Simulation summary

Calculations on Zr$_{2}$CN (P4/mmm, #123) with DFT-r2SCAN yield a mean atomic volume of 12.6 Å³/atom. With DFT (LDA), we obtain for Sr2TiSnO6 (P4/mmm) a theoretical E$_{g}$ of 1.84 eV. With DFT-PBEsol, we obtain for ordered Hf$_{0.25}$Zr$_{0.75}$Se$_{2}$ (P$\bar{4}$2m, #111) (remark: doubtful: it includes the strain energy of another functional's geometry) an E$_{f}$ of -1.09 eV/atom. Calculations on NaS (F$\bar{4}$3m, #216) with DFT-PBE yield a mean atomic volume of 31.9 Å³/atom. Experiment gives NaS (R-3m) a volume of 26.23 Å³/atom (diffraction). With MEAM (force field), we obtain for L11 CuPt (-1% uniaxial strain along [0001]) a mean atomic volume of 13.8 Å³/atom. Calculations on ZnGaAlO$_{4}$ (R3m, #160) (+3% uniaxial strain along [11-20]) with DFT-PBE yield a mean atomic volume of 10.8 Å³/atom. Calculations on ordered W$_{0.5}$Mo$_{0.5}$GeSi (C2/m, #12) with DFT-PBEsol yield a lattice parameter a of 8.623 angstrom, a b-axis length of 3.255 angstrom, a lattice constant c of 6.510 angstrom, a calculated density of 9.434 g cm⁻³, a ⟨d$_{NN}$⟩ of 2.630 angstrom and a β (conventional cell) of 112.0 deg. Calculations on ordered Cd$_{0.6}$Zn$_{0.4}$S$_{0.6}$Se$_{0.4}$ (R3m, #160) (-4.5% uniaxial strain along [1-100]) with PET-OMAD-S (machine-learned potential) yield a total energy per atom referenced to zero strain of 8.578 meV per atom and a σ (uniaxial, tension positive) of -2.434 GPa. Calculations on ordered Ge$_{0.25}$Si$_{0.75}$O$_{2}$ (P3, #143) (+1.2% biaxial strain in the (0001) plane) with DFT-PBEsol yield a lattice parameter a of 5.144 angstrom, a lattice constant c of 8.728 angstrom, a calculated density of 2.365 g cm⁻³, a ⟨d$_{NN}$⟩ of 1.626 angstrom, a minimum first-shell coordination distance d$_{min}$ of Ge of 1.719 angstrom and a d$_{max}$ from Ge to its first coordination shell of 1.738 angstrom. With HSE06@PBE, we obtain for a two-dimensional structure of Ge$_{2}$Bi$_{3}$SbTe$_{8}$ (+1.5% biaxial strain in its plane) a theoretical E$_{g}$ of 1.16 eV. With DFT-PBE, we obtain for a sheet of Ga2SeS (+4% biaxial strain in its plane) a lowest zone-centre optic mode frequency (negative when imaginary) of 60.28 cm⁻¹. Calculations on Ti$_{3}$GeO$_{4}$ (Imm2, #44) with DFT-r2SCAN yield a DOS near E$_{F}$ (about ±0.2 eV) of 0.455 states/eV per atom. With DFT-PBEsol, we obtain for lepidocrocite (HFeO$_{2}$) (Cmcm, #63) (at 10 GPa) (remark: not the ground state; doubtful: it relaxed to a cell whose proportions differ from the given one's by over 8%) a magnetization M of 0.25 μB per atom. Calculations on CdI2-type MgI2 (P-3m1) with vdW-DF2 yield a mean atomic volume of 36.3 Å³/atom. In experiments on MgI2 (P-3m1), the volume is 34.18 Å³/atom (150 K, diffraction). Calculations on cubic perovskite KSnI3 (Pm-3m) with DFT-r2SCAN yield a mean atomic volume of 48.1 Å³/atom. Calculations on paraelectric CsH$_{2}$PO$_{4}$ with DFT-PBEsol yield a theoretical minimum vertical band gap of 5.425 eV. With rVV10, we obtain for a two-dimensional structure of ordered W$_{0.5}$Mo$_{0.5}$Se$_{0.5}$Te$_{1.5}$ (remark: doubtful) an ionization potential (IP) of 4.85 eV. With PET-OMat-S (machine-learned potential), we obtain for In$_{4}$CuNi (I422, #97) a B$_{0}$ of 71 GPa. With LAK, we obtain for Nb$_{2}$CSi (Pmmn, #59) a DOS near E$_{F}$ (about ±0.2 eV) of 0.523 states/eV per atom. Calculations on WTa$_{5}$C$_{6}$ (C2/m, #12) with optB88-vdW yield a DOS near E$_{F}$ (about ±0.4 eV) of 0.353 states/eV per atom. Calculations on NiSe (F$\bar{4}$3m, #216) with AM05 (remark: without LO-TO splitting) yield a highest optical phonon frequency at Γ of 264 cm⁻¹. Calculations on TaZrF$_{6}$ (Fm$\bar{3}$m, #225) with DFT-PBE yield an E$_{f}$ of -2.86 eV/atom. Calculations on InSc$_{2}$Y$_{4}$BN$_{8}$ (Pm, #6) with PET-OMat-S (machine-learned potential) (remark: without LO-TO splitting) yield a highest optical phonon frequency at Γ of 1652 cm⁻¹. With DFT-r2SCAN, we obtain for ordered In$_{0.4}$Ga$_{0.4}$Al$_{0.2}$P (R3m, #160) (-2.4% biaxial strain in the (0001) plane) (remark: doubtful) a CBM effective mass of 0.37 m₀. Calculations on WCoNi2 (F-43m) with rSCAN yield a theoretical E$_{g}$ of 0.00 eV. Calculations on Mn$_{2}$Fe (P$\bar{3}$m1, #164) with MEAM (force field) yield a mean atomic volume of 12.2 Å³/atom. Calculations on LaCo4In4 (P63/mmc) with DFT-PBE yield a theoretical k-mesh bandgap (can be wider than the actual bandgap, values under 0.1 eV given as 0) of 0.00 eV. Calculations on NbTi$_{2}$N$_{3}$ (P$\bar{3}$m1, #164) with revTPSS (remark: doubtful: it includes the strain energy of another functional's geometry) yield an E$_{f}$ of -1.51 eV/atom. With DFT-PBEsol, we obtain for PbHfSrBaO$_{6}$ (P4$_{2}$/mmc, #131) (remark: doubtful) a directional harmonic mean hole mass ⟨1/m$_{h}$*⟩⁻¹ of 1.238 m₀. Calculations on open-framework Si (Si24) (Cmcm) with DFT (LDA) yield a longitudinal sound velocity v$_{l}$ (polycrystalline) of 8.118 km/s, a polycrystalline transverse sound velocity of 4.611 km/s and a θ$_{D}$ from elastic constants of 548.9 K. In the lab, Si (Fd-3m) shows a longitudinal speed of sound of 8430 m/s, or 8.43 km/s and a transverse speed of sound of 5.35 km/s (298 K, isotropic average from elastic moduli). In the lab, Si (diamond, Fd-3m) shows a Debye temperature of 650 K (0 K). With CHGNet 0.3.0 (machine-learned potential), we obtain for NaSbTe$_{2}$ (R$\bar{3}$m, #166) (+3.6% uniaxial strain along [0001]) a lowest zone-centre optic mode frequency (negative when imaginary) of 39.30 cm⁻¹. With DFT-PBE, we obtain for BaSr2Nb3O9 (P4/mmm) (+0.8% biaxial strain in the (110) plane) (remark: doubtful) a DOS near E$_{F}$ (about ±0.4 eV) of 0.251 states/eV per atom and a total energy per atom referenced to zero strain of 1.487 meV per atom.